First-principles data

According to Tersoff (force field), SiGe (space group P21/m) (-1.2% biaxial strain in the (001) plane) (remark: without LO-TO splitting) has a maximum zone-center phonon frequency (no LO-TO splitting) of 525 cm⁻¹. Measurements on Si0.5Ge0.5 (diamond-type random alloy, Fd-3m) find a highest zone-centre phonon of 490 cm⁻¹ (film, 300 K, Raman scattering). According to SevenNet-l3i5 (machine-learned potential), HfGeSi4N8 (space group Pm) (+2.4% biaxial strain in the (001) plane) has a ΔE vs. the undeformed cell of 12.90 meV/atom and an average in-plane stress (σxx + σyy)/2 (tensile > 0) of 7.081 GPa. According to DFT (PBEsol), Na2Br3 (space group R-3c) has a heat of formation of -1.2 eV/atom. According to r2SCAN meta-GGA, alpha-quartz BeF2 has a calculated smallest direct gap of 9.253 eV. According to r2SCAN meta-GGA, C15 Pt2Ca (at 1.5 GPa) has a density of states N(E) averaged over approximately EF ± 0.2 eV of 0.641 states/eV per atom. According to revPBE, a two-dimensional structure of VZrSb2Cl2 (remark: doubtful) has a workfunction of 4.4 eV. At the PET-OMat-S (machine-learned potential) level, Fe4HgCaO8 (space group R3m) shows a second-order elastic constant C44 of 44.50 GPa, a polycrystalline Poisson's ratio ν (Hill average) of 0.320, a longitudinal acoustic velocity (polycrystalline average) of 5.827 km/s, a shear sound speed (polycrystalline) of 2.996 km/s and a θD from the mean sound velocity of 430.0 K. According to DFT (PBEsol), Ga2Fe3Mn3 (space group C2/m) (+0.8% biaxial strain in the (010) plane) has a net magnetization of 1.2 μB/atom. According to DFT-LDA, Ga2Al3As5 (space group R3m) (-4.5% biaxial strain in the (10-10) plane) has an electron effective mass of 0.12 m_e. According to HSEsol, SnO2 (space group P3221) has a calculated band gap of 3.3 eV. In the lab, SnO2 (P42/mnm) shows a band gap of 3.6 eV (0 K). At the rev-vdW-DF2 level, Ba2ZrTiO6 (space group Fm-3m) (remark: doubtful) shows a mh* (harmonic average over directions) of 1.137 m_e. According to DFT (PBEsol), BNbC2 (space group P63mc) has a calculated band gap of 0.0 eV.